DFT results

chalcopyrite As2GeZn, +1.5% biaxial strain parallel to (001); PBEsol; atomic volume 22.8 Å^3/atom [observed: unstrained As2GeZn (I-42d): volume 22.40 Å³/atom (diffraction)]
Ge2HfTi in Cmmm, at 5 GPa; PET-OMAD-S (machine-learned potential); atomic volume 16.3 Å^3/atom
ClCr2P in R3m; RPBE; highest spin moment of any atom 3.773 μB
AgCdLi2 in F-43m; PBEsol+D3(BJ); lowest ω_opt(Γ) (< 0 if imaginary) 145.0 cm^-1
WC-type NNb, [0001] axis strained uniaxially by -0.5%; LDA (remark: without LO-TO splitting); ω_max(Γ) 568 cm^-1
zinc-blende SeZn, with the lattice vectors of MnSe; PBEsol; ⟨dNN⟩ 2.519 Å; average distance from the Zn site to its 4 nearest neighbors 2.519 Å
Bi2Ca2H4MgO10 in P-1; LDA (remark: doubtful: it includes the strain energy of another functional's geometry); formation energy per atom -1.85 eV atom⁻¹
Sn3SSe5 in R3; PBE+D3(BJ); calculated bandgap 0.45 eV [observed: Sn3SSe5 (alloy, P-3m1): optical gap 1.41 eV (300 K, piezoreflectance)]